YBiSe2F2 (Pm) by r²SCAN+D3(BJ) => frequency of the highest optical mode at Γ in the computed cell 372.0 cm^-1, excess enthalpy over a mechanical mixture of P3m1 BiSeF and P3m1 YSeF -14.24 meV per atom
Rb6OTe2 (Fm-3m), on the lattice of Cs6OTe2 by N12 => refractive index difference ne − no 0.000
Pb2CdSnTe4 (R3m) by PBEsol => VRH shear modulus G 19.35 GPa, Hill Young's modulus EH 51.18 GPa, second-order elastic constant C11 74.22 GPa, second-order elastic constant C12 33.42 GPa, second-order elastic constant C13 38.20 GPa, second-order elastic constant C33 65.18 GPa
InGa2Sb3 (I-4m2) by revTPSS => volume 30.8 Å^3/atom
YAu2Ge2 (I4/mmm), at 3 GPa by r2SCAN => lowest zone-center optical phonon frequency (negative if imaginary) 25.26 cm^-1
In3NAs2 (P3m1) by PBEsol+D3(BJ) => volume 22.8 Å^3/atom
rock salt cadmium selenide, +2% biaxial strain in the (001) plane by optB86b-vdW => volume 23.7 Å^3/atom; vs measured: unstrained CdSe (P63mc): volume = 28.05 Å³/atom (diffraction)
CsSrBiBr6 (P312) by HSE06 => volume 46.0 Å^3/atom
TaW3 (Immm), +2% biaxial strain in the (001) plane by PBEsol => volume 16.4 Å^3/atom
Au5Ni (P4/mmm) by SOGGA => density of states within about 0.2 eV of the Fermi energy 0.454 states/eV per atom
FrLiHgTe2 (I-4m2) by r2SCAN => volume 35.2 Å^3/atom
alpha-NaFeO2-type SrHfN2 (R-3m) by PET-OMAD-S (machine-learned potential) (remark: without LO-TO splitting) => ω_max(Γ) 605 cm^-1
Ca3VO4 (Cmmm) by MS2 (remark: not the ground state) => net magnetization 0.38 Bohr magnetons per atom
AgAlSnTe4 (I-4) by BEEF-vdW => computed band gap 0.66 eV
Ga5AlP6 (P3m1) by r2SCAN => volumetric mass density 3.825 g cm⁻³, mean nearest-neighbour (NN) spacing 2.360 angstrom, unit cell dimension a 3.846 angstrom, unit-cell parameter c 19.02 angstrom, average distance from the P site to its 4 nearest neighbors 2.363 angstrom
silicon carbide (SiC) (I2_12_12_1), -0.5% biaxial strain in the (001) plane by vdW-DF3-opt2 => E(ε) − E(0) 0.581 meV per atom, average in-plane normal stress (+ tensile, − compressive) -1.556 GPa
Ba3SrTa2O9 (P-3m1), +1.2% biaxial strain in the (10-10) plane by HISS => computed Eg^dir 5.870 eV, E(ε) − E(0) 2.601 meV per atom, average in-plane normal stress (+ tensile, − compressive) 2.222 GPa
FeCo2Ga (Fm-3m), +1.5% uniaxial strain along [111], other dimensions held by CHGNet 0.3.0 (machine-learned potential) => lowest zone-center optical phonon frequency (negative if imaginary) 132.1 cm^-1
Rb2ScGaBr6 (R-3) by HSE06 => lowest zone-center optical phonon frequency (negative if imaginary) 11.84 cm^-1
ZrIr2In (Pmmm) by HSE06 => density of states within about 0.2 eV of the Fermi energy 0.213 states/eV per atom, Fermi-surface average of vF 8.651 10⁵ m/s
dimanganese arsenide (Mn2As) (P4/nmm) by PBEsol => enthalpy of formation -0.16 eV atom⁻¹
Sr3AsBr3 (Pm-3m) by PBEsol (remark: without LO-TO splitting) => ω_max(Γ) 150 cm^-1
L12 trinickel silicide by HSE06 => volume 10.4 Å^3/atom
MgGa2HfO6 (R3) by MACE-MPA-0 (machine-learned potential) (remark: without LO-TO splitting) => ω_max(Γ) 659 cm^-1